* WMoS4 in #187: HSE06@PBE computed bandgap 1.40 eV [measured: WMoS4 (alloy, P63/mmc): band gap 1.4 eV (photoluminescence at ambient conditions)]
* TiTaCo8Cu2 in #160, -3% uniaxial strain along [0001], other dimensions held: DFT-PBE (remark: doubtful) net magnetic moment μ 0.47 μB/atom